{"compound": "Ge2N2O", "space_group": "Cmc2_1, #36", "system": "+1% axial strain in the [010] direction", "method": "LDA", "calculated E_g (direct) [eV]": 2.937}
{"compound": "GaNaS2", "space_group": "P-3m1, #164", "system": "at the lattice parameters of NaAlS2", "method": "LMBJ", "calculated E_g (direct) [eV]": 3.284}
{"compound": "BaHHgP", "space_group": "P4/nmm, #129", "method": "HSE06", "calculated E_g (direct) [eV]": 0.280, "second-order elastic constant C11 [GPa]": 94.46, "second-order elastic constant C12 [GPa]": 29.22, "second-order elastic constant C13 [GPa]": 27.78, "second-order elastic constant C33 [GPa]": 45.78, "second-order elastic constant C44 [GPa]": -67.29}
{"compound": "CsLaO2", "space_group": "P63/mmc", "method": "r2SCAN+SOC", "calculated E_g (direct) [eV]": 3.294}
{"compound": "3R-S2W", "space_group": "R3m, #160", "measured": "smallest direct gap 2.06 eV (3R, 77 K, A exciton transition energy, exciton binding not added)", "method": "rev-vdW-DF2", "calculated E_g (direct) [eV]": 1.866}
{"compound": "Cd2HgZnTe4", "space_group": "Cm", "method": "PBEsol", "calculated E_g (direct) [eV]": 0.303}
{"compound": "F4Sn", "space_group": "I-43m, #217", "method": "RS-DDH", "calculated E_g (direct) [eV]": 7.571}
{"compound": "SSeSi", "space_group": "Ima2, #46", "system": "(010) biaxial strain, ε = +2%", "method": "LDA", "remark": "doubtful: it relaxed to a cell whose proportions differ from the given one's by over 8%", "calculated E_g (direct) [eV]": 2.012}
{"compound": "CdAlNO", "space_group": "Pmc21", "system": "on the lattice of ZnAlNO", "method": "HSE06", "calculated E_g (direct) [eV]": 3.344}
{"compound": "CaMg2Sb2", "space_group": "P-3m1, #164", "method": "HSE06@PBE", "calculated E_g (direct) [eV]": 1.978}
{"compound": "YScIn2N4", "space_group": "P4mm", "system": "-1% biaxial strain in the (001) plane", "method": "HISS", "calculated E_g (direct) [eV]": 2.277, "strain energy [meV per atom]": 2.677, "average in-plane stress (σ_xx + σ_yy)/2 (tensile > 0) [GPa]": -3.452}
{"compound": "wolframite-type ScTaO4", "space_group": "P2/c", "system": "+1.5% biaxial strain in the (010) plane, other dimensions held", "method": "HSE06", "calculated E_g (direct) [eV]": 5.635, "strain energy [meV per atom]": 7.482, "average in-plane stress (σ_xx + σ_yy)/2 (tensile > 0) [GPa]": 6.687}
{"compound": "S2Se4SnZr2", "space_group": "P3m1, #156", "system": "at the lattice parameters of Zr2TiS2Se4", "method": "GW (G0W0@HSE06)", "calculated E_g (direct) [eV]": 1.860}
{"compound": "O2SrZn", "space_group": "R-3m, #166", "measured": "O2SrZn (Pnma): band gap 3.95 eV (nanostructure, optical absorption edge)", "method": "DD-r2SCANH", "calculated E_g (direct) [eV]": 5.728}
{"compound": "ordered Sc0.2In0.4Ga0.4N", "space_group": "Imm2, #44", "method": "HSE06", "calculated E_g (direct) [eV]": 1.980, "hole effective mass (harmonic mean over directions) [m_0]": 0.680}
{"compound": "HIrS2", "space_group": "P3m1, #156", "method": "evGW0@r2SCAN", "calculated E_g (direct) [eV]": 2.769}
{"compound": "ordered In0.75Al0.25P0.5Sb0.5", "space_group": "Pmm2, #25", "system": "at the lattice parameters of In3AlAs2Sb2", "method": "evGW0@r2SCAN", "calculated E_g (direct) [eV]": 0.487}
{"compound": "I2Rb", "space_group": "C2/m, #12", "system": "at the lattice parameters of CsI2", "method": "vdW-DF2", "calculated E_g (direct) [eV]": 1.429}
{"compound": "ordered Mg0.25Zn0.75Se", "space_group": "P-4m2, #115", "system": "at the lattice parameters of MgZn3S4", "method": "HSE06", "calculated E_g (direct) [eV]": 3.342}
{"compound": "Mg2Pb2S5Sn", "space_group": "R3m, #160", "system": "+2.4% axial strain in the [0001] direction", "method": "optB86b-vdW", "calculated E_g (direct) [eV]": 0.973}
{"compound": "CaCl2Cs2I2", "space_group": "I4/mmm, #139", "system": "+1.5% axial strain in the [100] direction", "method": "PBEsol", "calculated E_g (direct) [eV]": 4.327}
{"compound": "HgBe3S3Se", "space_group": "R3m", "method": "B3LYP", "calculated E_g (direct) [eV]": 2.521, "Hill-averaged shear modulus G_H [GPa]": 43.01, "polycrystalline Young's modulus (Hill) [GPa]": 107.7, "second-order elastic constant C11 [GPa]": 121.0, "second-order elastic constant C12 [GPa]": 39.46, "second-order elastic constant C13 [GPa]": 39.05}
{"compound": "AuI2Tl", "space_group": "C2/m, #12", "system": "-1% axial strain in the [001] direction", "method": "HSE06", "calculated E_g (direct) [eV]": 2.979}
{"compound": "MgSe", "space_group": "Pmmn, #59", "measured": "MgSe (zinc blende, F-43m): band gap 4.05 eV (300 K)", "method": "M06-SX", "calculated E_g (direct) [eV]": 3.770}